| formula | symmetry | case | functional | remark | result | experiment |
|---|---|---|---|---|---|---|
| rhombohedral Bi | R-3m | - | r2SCAN+rVV10 | - | volume 35 Å³/atom | volume 35.38 Å³/atom (diffraction) |
| NaLiZnSiSe4 | Pc | - | DFT-PBEsol | - | bulk modulus 34 GPa | - |
| Pt5Zn | P4/mmm | - | PET-OMat-S (machine-learned potential) | - | volume 15 Å³/atom | - |
| α-cristobalite silicon dioxide | - | - | GW (G0W0@HSE06) | - | calculated smallest direct gap 9.168 eV | SiO2 (P42/mnm): optical gap 8.75 eV (single crystal, 290 K, optical absorption threshold) |
| PdAu2Zn | P4mm | - | DFT-r2SCAN | - | volume 16 Å³/atom | - |
| Fr2CuAgO4 | Amm2 | uniaxially strained by +1% along [100] | DFT-PBEsol | - | calculated smallest direct gap 1.182 eV | - |
| Pt5SnSb | P4/mmm | - | PET-OMat-S (machine-learned potential) | - | volume 18 Å³/atom | - |
| ordered In0.2Al0.8P0.8Sb0.2 | R3m | - | LAK | - | calculated smallest direct gap 1.397 eV | - |
| PdNiAuIn | Pmmm | -1% (001) biaxial strain | AM05 | - | volume 15 Å³/atom | - |
| Ca2MgRh2 | Immm | - | SevenNet-0 (machine-learned potential) | doubtful: it relaxed to a cell whose proportions differ from the given one's by over 8% | bulk modulus 79 GPa | - |
| ordered Hg0.75Zn0.25Se | I-42m | - | vdW-DF-cx | - | volume 27 Å³/atom | - |
| In2Al5As6P | R3m | - | GW (G0W0@HSE06) | - | calculated band gap 1.8 eV | - |
| Zn4Al | C2/m | - | DFT-HSE06 | - | formation energy 0.0 eV/atom | - |
| V4MoAl | P4/mmm | under 2 GPa | HISS | - | calculated band gap 0.0 eV | - |
| CaSn2Sb | P4/mmm | -3% (001) biaxial strain | DFT (LDA) | - | density of states within about 0.2 eV of the Fermi level 0.482 states/eV per atom; mean in-plane stress, positive in tension -2.267 GPa | - |
| Y2VAsO8 | I-4m2 | - | DFT-r2SCAN | - | static dielectric constant 10 | - |
| L12 NbRh3 | - | -3% (110) biaxial strain | DFT-HSE06 | - | calculated band gap 0.0 eV | - |
| TaRhNiCu | I-4m2 | - | DFT-r2SCAN | - | volume 13 Å³/atom | - |
| RuPt2Zn | P4/mmm | - | DFT-PBEsol | - | bulk modulus 252 GPa | - |
| chalcopyrite silver gallium ditelluride | - | uniaxially strained by -2.25% along [110] | DFT-PBEsol | - | volume 30 Å³/atom | unstrained AgGaTe2 (I-42d): volume 29.51 Å³/atom (diffraction) |
| CaCu2Sn | R-3m | - | DFT-HSE06 | - | volume 21 Å³/atom | - |
| Sc3Br2ClI6 | Cm | - | DD-r2SCANH | - | calculated band gap 4.7 eV | - |
| ordered Sr0.5Ca0.5O | I41/amd | uniaxial [110] strain of +3%, laterally clamped | DFT-PBEsol | - | static dielectric constant 33 | - |
| Hf2ZrS4Se2 | P3m1 | - | r2SCAN+D3(BJ) | without LO-TO splitting | highest zone-center phonon 336 cm-1 | - |
| V2NbFe | Fm-3m | - | DFT-HSE06 | - | elastic constant C44 33.87 GPa; Poisson's ratio (Hill average) 0.372; longitudinal speed of sound in a polycrystal 6.118 km/s; transverse speed of sound in a polycrystal 2.762 km/s; elastic Debye temperature 392.9 K | - |
| VRh | Pm-3m | - | MS2 | - | magnetic moment 0.9 μB/atom | - |
| In4N2PAs | I-4 | - | HSEsol | - | calculated smallest direct gap 0.415 eV | - |
| Mn4GaC | I422 | - | DFT-PBEsol | not the ground state; doubtful | density of states within about 0.2 eV of the Fermi level 1.007 states/eV per atom | - |
| half-Heusler YNiBi | F-43m | - | PET-OMAD-S (machine-learned potential) | - | volume 22 Å³/atom | - |
| Ti4ZnInN2 | P-6m2 | - | DFT-PBEsol | - | lowest optical phonon at the zone centre (negative if imaginary) 78.62 cm⁻¹ | - |
| RbCa2Cl5 | Immm | shear strain of +3.6% between the [010] and [100] directions | DFT-r2SCAN | - | lowest optical phonon at the zone centre (negative if imaginary) 40.99 cm⁻¹ | - |
| Ba2CaTe3 | P-3m1 | - | DFT-r2SCAN | - | lowest optical phonon at the zone centre (negative if imaginary) 55.84 cm⁻¹; mean lattice thermal conductivity at 300 K 3.374 W/(m K); lattice thermal conductivity across the c axis at 300 K 3.212 W/(m K); lattice thermal conductivity along the c axis at 300 K 3.698 W/(m K); mean lattice thermal conductivity at 300 K with a single isotope of each element 3.437 W/(m K) | - |